With PET-OMat-S+D3(BJ) (machine-learned potential), we obtain for Sc4Y3N7 (Immm) a bulk modulus of 180 GPa.
With HSE, we obtain for GeSi5C2 (Amm2) (at 3 GPa) (remark: without LO-TO splitting) a highest zone-center phonon of 668 cm-1.
Calculations on Nb₂MoO₈ (Cmm2) with GGA-PBEsol yield a volume of 14 Å³/atom.
With AM05, we obtain for Mg₂ZnC₃N₆ (C2/m) (pressurized to 16 GPa) a mean electronic relative permittivity of 4.055 and a long-wavelength refractive index (mean over directions) of 2.014.
Calculations on Mo3WS12 (P4) with DD-r2SCANH+SOC yield a calculated band gap of 1.8 eV.
Calculations on Li₂TiSe₃ (Imm2) with GGA-PBEsol yield a shear modulus (Hill average) of 7.03 GPa, a Young's modulus (Hill average) of 19.54 GPa, a Poisson's ratio (Hill average) of 0.389, a longitudinal speed of sound in a polycrystal of 3.348 km/s and a transverse speed of sound in a polycrystal of 1.427 km/s.
In experiments on Rb2SnCl6 (Fm-3m), the highest zone-centre phonon is 318.2 cm⁻¹ (single crystal, 295 K, Raman). With GGA-PBEsol, we obtain for vacancy-ordered double perovskite rubidium hexachlorostannate(IV) (remark: without LO-TO splitting) a highest zone-center phonon of 300 cm-1.
Calculations on Cu₇Ag (Fm3̄m) with r²SCAN yield a lowest optical phonon at the zone centre (negative if imaginary) of 91.27 cm⁻¹.
With r²SCAN, we obtain for LaZrNi4Ga2 (P-6m2) a resistivity from phonons at 300 K (in the basal plane) of 29.82 μΩ cm, a resistivity from phonons at 300 K (along c) of 143.3 μΩ cm, an electron-phonon coupling constant λ of 0.719 and an electrons' mean free path at 300 K of 4.504 nm.
With r²SCAN, we obtain for Ga2Al2PSb2As (C2) (remark: doubtful) a mean electronic relative permittivity of 10.96 and a long-wavelength refractive index (mean over directions) of 3.310.
Calculations on Sr₂MnZnO₂Te₂ (Cm) with GGA-PBEsol yield a hole mass (harmonic mean over directions) of 1.236 m_e, a shear modulus (Hill average) of 24.32 GPa, a Young's modulus (Hill average) of 63.00 GPa, a highest zone-centre vibration of the computed cell of 597.9 cm⁻¹, a largest spin moment on one atom of 3.497 μB and a Poisson's ratio (Hill average) of 0.295.
With GGA-PBEsol, we obtain for bismuth oxysulphide (P3̄m1) a formation energy of -1.0 eV/atom.